Simulation summary

formula; symmetry; case; experiment; functional; result
Sn3WTe2S2Se4; Pm; -; -; rev-vdW-DF2; volume 26.0 Å³/atom
BaZnO2; P3_121; -; volume = 17.00 Å³/atom (diffraction); rigid-ion Morse (force field); volume 17.1 Å³/atom
fcc Ni; -; +1% (110) biaxial strain; -; ADP (force field); "energy relative to the unstrained cell 2.418 meV/atom; mean in-plane stress, positive in tension 3.508 GPa"
ordered Cs2AuP0.5Sb0.5; Amm2; -; -; HSE; formation energy -0.52 eV/atom